[PW91] NaMgPt4 (space group P-6): average DOS within approximately ±0.2 eV of the Fermi level = 0.484 states/eV per atom
[PET-OMAD-S+D3(BJ) (machine-learned potential)] Ge2SiN4 (space group Cc), -1.2% biaxial strain in the (001) plane: strain energy per atom = 4.368 meV atom⁻¹, average in-plane normal stress (+ tensile, − compressive) = -5.606 GPa
[GGA-PBE] ZrNbN2 (space group P4/mmm), biaxially strained by -2.4% in the (110) plane: softest optical mode frequency at q = 0 (negative if unstable) = 133.5 cm^-1
[PBE+D3(BJ)] Sn4GeSe10 (space group P-3m1), +2.4% uniaxial strain along [1-100]: volume = 25.0 Å³ per atom
[GGA-PBEsol] Sr2HfTiO6 (space group P4/mmm): B0 = 180 GPa
[GGA-PBEsol] Cs4LiAgV2O8 (space group Cm), ε_[100] = +1.5%, uniaxial: volume = 19.4 Å³ per atom
[r²SCAN] GaAlP2 (space group P-4m2), at 1.5 GPa: softest optical mode frequency at q = 0 (negative if unstable) = 128.8 cm^-1
[rigid-ion Morse (force field)] ZrTi3O8 (space group P-4m2), pressurized to 16 GPa: volume = 11.3 Å³ per atom
[r²SCAN] bcc gallium (space group Im-3m): volume = 18.1 Å³ per atom; vs measured: Ga (Cmcm): volume 18.68 Å³/atom (257 K, diffraction)
[GGA-PBEsol] SrCa6Cd (space group P4/mmm): volume = 37.3 Å³ per atom
[GFN1-xTB (tight binding)] Si3CGe2 (space group Imm2), +4.5% biaxial strain parallel to (001), zero out-of-plane strain: theoretical bandgap = 0.15 eV
[GGA-PBEsol] SnZrBi2Br2, two-dimensional (2D) nanosheet: formation enthalpy = -0.46 eV atom⁻¹